Computed values

Within evGW0@r2SCAN, CoC2N2S2 (space group P-1) is found to have a calculated Eg of 1.9 eV. As measured, CoC2N2S2 (C2/m) has a band gap of 3.2 eV (powder, diffuse reflectance).